Calculated properties

Calculations on ordered Ga0.5Al0.5N [Pmmn, No. 59] (-3% biaxial strain in the (100) plane) with PBEsol on HSE06 bands + spin-orbit coupling yield a one-third of the trace of the electron mobility tensor at 300 K of 574.5 cm²/Vs, a μ_n (∥ strain plane, avg., 300 K) of 532.0 cm²/Vs, an electron mobility perpendicular to the strained plane at 300 K of 659.6 cm²/Vs, a directionally averaged hole mobility at 300 K of 76.94 cm²/Vs, a hole mobility at 300 K averaged over directions in the strained plane of 106.7 cm²/Vs and a component of the hole mobility tensor normal to the strained plane at 300 K of 17.34 cm²/Vs. Measurements on Ga0.5Al0.5N (alloy, P63mc) find an electron mobility of 33.6 cm²/(V s) (film, doped, 1.4e+18 carriers per cm³, 295 K, Hall mobility, van der Pauw Hall effect). Measurements on Ga0.5Al0.5N (alloy, wurtzite, P63mc) find a hole mobility of 2.7 cm²/(V s) (film, 2.2e+17 carriers per cm³, p-type, Mg-doped, on AlN/sapphire template).
With PBEsol on HSE06 bands + spin-orbit coupling, we obtain for zinc blende BeSe [F-43m, No. 216] (+2.4% biaxial strain in the (111) plane) a one-third of the trace of the electron mobility tensor at 300 K of 355.1 cm²/Vs, a μ_n (∥ strain plane, avg., 300 K) of 361.5 cm²/Vs, an electron mobility perpendicular to the strained plane at 300 K of 342.1 cm²/Vs, a directionally averaged hole mobility at 300 K of 261.3 cm²/Vs, a hole mobility at 300 K averaged over directions in the strained plane of 151.6 cm²/Vs and a component of the hole mobility tensor normal to the strained plane at 300 K of 480.7 cm²/Vs.
With PBEsol on HSE06 bands + spin-orbit coupling, we obtain for AuPS2 [Cm] a one-third of the trace of the electron mobility tensor at 300 K of 107.1 cm²/Vs and a directionally averaged hole mobility at 300 K of 35.03 cm²/Vs.
With PBEsol on HSE06 bands + spin-orbit coupling, we obtain for LiScAuTl [F-43m, No. 216] a one-third of the trace of the electron mobility tensor at 300 K of 121.3 cm²/Vs and a directionally averaged hole mobility at 300 K of 233.8 cm²/Vs.
With PBEsol on HSE06 bands + spin-orbit coupling, we obtain for ordered Sc0.5Al0.5N [P-4m2, No. 115] (remark: doubtful) a one-third of the trace of the electron mobility tensor at 300 K of 327.4 cm²/Vs, an ab-plane electron mobility μ_e at T = 300 K of 346.4 cm²/Vs, an electron mobility parallel to c at 300 K of 289.3 cm²/Vs, a μ_n (∥ strain plane, avg., 300 K) of 317.9 cm²/Vs and an electron mobility perpendicular to the strained plane at 300 K of 346.4 cm²/Vs.
With PBEsol on HSE06 bands + spin-orbit coupling, we obtain for B3N2P [I-4m2, No. 119] (-1.6% uniaxial strain along [110]) a one-third of the trace of the electron mobility tensor at 300 K of 537.5 cm²/Vs, a μ_e along the stress axis at 300 K of 215.8 cm²/Vs, an average electron mobility perpendicular to the stress at 300 K of 698.3 cm²/Vs, a directionally averaged hole mobility at 300 K of 167.3 cm²/Vs and an average μ_h normal to the stress axis at 300 K of 156.1 cm²/Vs.
Calculations on AuInS2 [R-3m, No. 166] (+1% uniaxial strain along [0001]) with PBEsol on HSE06 bands + spin-orbit coupling yield a one-third of the trace of the electron mobility tensor at 300 K of 303.0 cm²/Vs, a μ_e along the stress axis at 300 K of 477.5 cm²/Vs, an average electron mobility perpendicular to the stress at 300 K of 215.7 cm²/Vs, a directionally averaged hole mobility at 300 K of 29.44 cm²/Vs, a μ_p (∥ stress, 300 K) of 44.29 cm²/Vs and an average μ_h normal to the stress axis at 300 K of 22.02 cm²/Vs.
With PBEsol on HSE06 bands + spin-orbit coupling, we obtain for AlSiS [R-3m, No. 166] (-0.75% biaxial strain in the (0001) plane) (remark: doubtful) a one-third of the trace of the electron mobility tensor at 300 K of 66.15 cm²/Vs, an electron mobility perpendicular to the strained plane at 300 K of 55.15 cm²/Vs and a component of the hole mobility tensor normal to the strained plane at 300 K of 0.000 cm²/Vs.
Calculations on AlBN2 [P-4m2, No. 115] (at 5 GPa) with PBEsol on HSE06 bands + spin-orbit coupling yield a one-third of the trace of the electron mobility tensor at 300 K of 704.9 cm²/Vs, an ab-plane electron mobility μ_e at T = 300 K of 825.2 cm²/Vs, an electron mobility parallel to c at 300 K of 464.3 cm²/Vs, a directionally averaged hole mobility at 300 K of 96.64 cm²/Vs, a hole mobility in the ab plane at 300 K of 109.8 cm²/Vs and a μ_h (∥ c, 300 K) of 70.23 cm²/Vs.
Calculations on SrMgSeTe [R3m, No. 160] with PBEsol on HSE06 bands + spin-orbit coupling yield a one-third of the trace of the electron mobility tensor at 300 K of 189.4 cm²/Vs, an ab-plane electron mobility μ_e at T = 300 K of 180.0 cm²/Vs, an electron mobility parallel to c at 300 K of 208.1 cm²/Vs, a directionally averaged hole mobility at 300 K of 30.61 cm²/Vs, a hole mobility in the ab plane at 300 K of 40.83 cm²/Vs and a μ_h (∥ c, 300 K) of 10.18 cm²/Vs.
With PBEsol on HSE06 bands + spin-orbit coupling, we obtain for Zr2N2O [I4/mmm, No. 139] a one-third of the trace of the electron mobility tensor at 300 K of 189.3 cm²/Vs, an ab-plane electron mobility μ_e at T = 300 K of 283.0 cm²/Vs, an electron mobility parallel to c at 300 K of 1.965 cm²/Vs, a directionally averaged hole mobility at 300 K of 72.18 cm²/Vs, a hole mobility in the ab plane at 300 K of 107.9 cm²/Vs and a μ_h (∥ c, 300 K) of 0.818 cm²/Vs.
With PBEsol on HSE06 bands + spin-orbit coupling, we obtain for wurtzite ZnTe (at 0.5 GPa) a one-third of the trace of the electron mobility tensor at 300 K of 1218 cm²/Vs, an ab-plane electron mobility μ_e at T = 300 K of 1134 cm²/Vs, an electron mobility parallel to c at 300 K of 1385 cm²/Vs, a directionally averaged hole mobility at 300 K of 161.5 cm²/Vs, a hole mobility in the ab plane at 300 K of 194.3 cm²/Vs and a μ_h (∥ c, 300 K) of 95.86 cm²/Vs. In experiments on ZnTe (F-43m), the hole mobility is 0.01 m²/(V s), or 100 cm²/(V s) (300 K, p-type). In experiments on ZnTe (F-43m) at ambient pressure, the electron mobility is 330 cm²/(V s) (300 K, highest reported) and the hole mobility is 100 cm²/(V s) (298 K). In experiments on ZnTe (phase not stated), the electron mobility is 340 cm²/(V s) (298 K, measured on illuminated samples). In experiments on ZnTe (zinc blende, F-43m) at ambient pressure, the hole mobility is 100 cm²/(V s) (approximate). In experiments on ZnTe (zincblende, F-43m) at ambient pressure, the electron mobility is 340 cm²/(V s) (300 K).
Calculations on LiHfPtTl [F-43m, No. 216] with PBEsol on HSE06 bands + spin-orbit coupling yield a one-third of the trace of the electron mobility tensor at 300 K of 35.19 cm²/Vs and a directionally averaged hole mobility at 300 K of 79.00 cm²/Vs.
Calculations on CaMgSi [F-43m, No. 216] with PBEsol on HSE06 bands + spin-orbit coupling yield a one-third of the trace of the electron mobility tensor at 300 K of 208.9 cm²/Vs and a directionally averaged hole mobility at 300 K of 12.43 cm²/Vs.
Calculations on Mg2ZnO3 [I4/mmm, No. 139] with PBEsol on HSE06 bands + spin-orbit coupling yield a one-third of the trace of the electron mobility tensor at 300 K of 271.6 cm²/Vs, an ab-plane electron mobility μ_e at T = 300 K of 277.2 cm²/Vs, an electron mobility parallel to c at 300 K of 260.3 cm²/Vs, a μ_e along the stress axis at 300 K of 260.3 cm²/Vs and an average electron mobility perpendicular to the stress at 300 K of 277.2 cm²/Vs.
With PBEsol on HSE06 bands + spin-orbit coupling, we obtain for rutile GeO2 [P42/mnm] (+3% shear strain between [001] and [100]) a one-third of the trace of the electron mobility tensor at 300 K of 425.6 cm²/Vs.
With PBEsol on HSE06 bands + spin-orbit coupling, we obtain for AlP [P42/mnm, No. 136] a one-third of the trace of the electron mobility tensor at 300 K of 412.6 cm²/Vs, an ab-plane electron mobility μ_e at T = 300 K of 416.7 cm²/Vs, an electron mobility parallel to c at 300 K of 404.3 cm²/Vs, a directionally averaged hole mobility at 300 K of 127.2 cm²/Vs, a hole mobility in the ab plane at 300 K of 158.2 cm²/Vs and a μ_h (∥ c, 300 K) of 65.02 cm²/Vs. Measurements on AlP (zincblende, F-43m) find an electron mobility of 80 cm²/(V s) (300 K, high-purity), an electron mobility of 80 cm²/(V s) (300 K, high purity) and an electron mobility of 80 cm²/(V s) (300 K, intrinsic).
With PBEsol on HSE06 bands + spin-orbit coupling, we obtain for HfPdGe [F-43m, No. 216] a one-third of the trace of the electron mobility tensor at 300 K of 148.7 cm²/Vs and a directionally averaged hole mobility at 300 K of 133.3 cm²/Vs.
With PBEsol on HSE06 bands + spin-orbit coupling, we obtain for Al2BP3 [I-4m2] a one-third of the trace of the electron mobility tensor at 300 K of 509.9 cm²/Vs, an ab-plane electron mobility μ_e at T = 300 K of 687.4 cm²/Vs, an electron mobility parallel to c at 300 K of 155.1 cm²/Vs, a directionally averaged hole mobility at 300 K of 311.9 cm²/Vs, a hole mobility in the ab plane at 300 K of 320.7 cm²/Vs and a μ_h (∥ c, 300 K) of 294.2 cm²/Vs.
With PBEsol on HSE06 bands + spin-orbit coupling, we obtain for InGaAl2N4 [P-42m, No. 111] (-1% biaxial strain in the (001) plane) a one-third of the trace of the electron mobility tensor at 300 K of 991.5 cm²/Vs, a μ_n (∥ strain plane, avg., 300 K) of 1014 cm²/Vs, an electron mobility perpendicular to the strained plane at 300 K of 946.7 cm²/Vs, a directionally averaged hole mobility at 300 K of 46.87 cm²/Vs, a hole mobility at 300 K averaged over directions in the strained plane of 49.61 cm²/Vs and a component of the hole mobility tensor normal to the strained plane at 300 K of 41.39 cm²/Vs.
Calculations on ordered In0.25Ga0.75N [Amm2, No. 38] (+2% biaxial strain in the (001) plane) with PBEsol on HSE06 bands + spin-orbit coupling yield a one-third of the trace of the electron mobility tensor at 300 K of 2414 cm²/Vs, a μ_n (∥ strain plane, avg., 300 K) of 2423 cm²/Vs, an electron mobility perpendicular to the strained plane at 300 K of 2396 cm²/Vs, a directionally averaged hole mobility at 300 K of 61.81 cm²/Vs, a hole mobility at 300 K averaged over directions in the strained plane of 58.73 cm²/Vs and a component of the hole mobility tensor normal to the strained plane at 300 K of 67.96 cm²/Vs.
Calculations on SrCaGe [F-43m, No. 216] with PBEsol on HSE06 bands + spin-orbit coupling yield a one-third of the trace of the electron mobility tensor at 300 K of 77.84 cm²/Vs.
Calculations on GeSi3C3Sn [Cm] (+0.5% biaxial strain in the (010) plane) with PBEsol on HSE06 bands + spin-orbit coupling yield a one-third of the trace of the electron mobility tensor at 300 K of 1946 cm²/Vs, a μ_n (∥ strain plane, avg., 300 K) of 2064 cm²/Vs, an electron mobility perpendicular to the strained plane at 300 K of 1711 cm²/Vs, a directionally averaged hole mobility at 300 K of 566.4 cm²/Vs and a hole mobility at 300 K averaged over directions in the strained plane of 824.3 cm²/Vs.
With PBEsol on HSE06 bands + spin-orbit coupling, we obtain for CsIrS2 [R-3m, No. 166] a one-third of the trace of the electron mobility tensor at 300 K of 97.58 cm²/Vs, an ab-plane electron mobility μ_e at T = 300 K of 119.1 cm²/Vs, an electron mobility parallel to c at 300 K of 54.60 cm²/Vs, a directionally averaged hole mobility at 300 K of 16.41 cm²/Vs, a hole mobility in the ab plane at 300 K of 21.86 cm²/Vs and a μ_h (∥ c, 300 K) of 5.493 cm²/Vs.
With PBEsol on HSE06 bands + spin-orbit coupling, we obtain for MgScIrSn [F-43m, No. 216] a one-third of the trace of the electron mobility tensor at 300 K of 21.60 cm²/Vs.
Calculations on ScAuSi [F-43m, No. 216] with PBEsol on HSE06 bands + spin-orbit coupling yield a one-third of the trace of the electron mobility tensor at 300 K of 178.9 cm²/Vs and a directionally averaged hole mobility at 300 K of 509.8 cm²/Vs.
Calculations on HfAuGa [F-43m, No. 216] (+2% biaxial strain in the (001) plane) with PBEsol on HSE06 bands + spin-orbit coupling yield a one-third of the trace of the electron mobility tensor at 300 K of 282.5 cm²/Vs, a μ_n (∥ strain plane, avg., 300 K) of 364.0 cm²/Vs, an electron mobility perpendicular to the strained plane at 300 K of 119.5 cm²/Vs, a directionally averaged hole mobility at 300 K of 127.6 cm²/Vs, a hole mobility at 300 K averaged over directions in the strained plane of 114.2 cm²/Vs and a component of the hole mobility tensor normal to the strained plane at 300 K of 154.4 cm²/Vs.
With PBEsol on HSE06 bands + spin-orbit coupling, we obtain for zinc blende BeS [F-43m, No. 216] a one-third of the trace of the electron mobility tensor at 300 K of 507.8 cm²/Vs, a μ_n (∥ strain plane, avg., 300 K) of 507.8 cm²/Vs, an electron mobility perpendicular to the strained plane at 300 K of 507.8 cm²/Vs, a directionally averaged hole mobility at 300 K of 138.3 cm²/Vs, a hole mobility at 300 K averaged over directions in the strained plane of 138.3 cm²/Vs and a component of the hole mobility tensor normal to the strained plane at 300 K of 138.3 cm²/Vs.
With PBEsol on HSE06 bands + spin-orbit coupling, we obtain for antifluorite Ca2Ge (-1.5% biaxial strain in the (001) plane) a one-third of the trace of the electron mobility tensor at 300 K of 143.1 cm²/Vs, a μ_n (∥ strain plane, avg., 300 K) of 150.7 cm²/Vs and an electron mobility perpendicular to the strained plane at 300 K of 127.7 cm²/Vs.
Calculations on GeC [P-6m2, No. 187] with PBEsol on HSE06 bands + spin-orbit coupling yield a one-third of the trace of the electron mobility tensor at 300 K of 794.9 cm²/Vs, an ab-plane electron mobility μ_e at T = 300 K of 764.8 cm²/Vs, an electron mobility parallel to c at 300 K of 855.2 cm²/Vs, a μ_n (∥ strain plane, avg., 300 K) of 764.8 cm²/Vs, an electron mobility perpendicular to the strained plane at 300 K of 855.2 cm²/Vs and a directionally averaged hole mobility at 300 K of 224.1 cm²/Vs.
With PBEsol on HSE06 bands + spin-orbit coupling, we obtain for WMoS3Se [P3m1, No. 156] a one-third of the trace of the electron mobility tensor at 300 K of 234.1 cm²/Vs, an ab-plane electron mobility μ_e at T = 300 K of 351.1 cm²/Vs, an electron mobility parallel to c at 300 K of 0.053 cm²/Vs, a directionally averaged hole mobility at 300 K of 334.4 cm²/Vs, a hole mobility in the ab plane at 300 K of 405.2 cm²/Vs and a μ_h (∥ c, 300 K) of 192.8 cm²/Vs.
With PBEsol on HSE06 bands + spin-orbit coupling, we obtain for LiNbPtZn [F-43m, No. 216] a one-third of the trace of the electron mobility tensor at 300 K of 513.1 cm²/Vs and a directionally averaged hole mobility at 300 K of 836.6 cm²/Vs.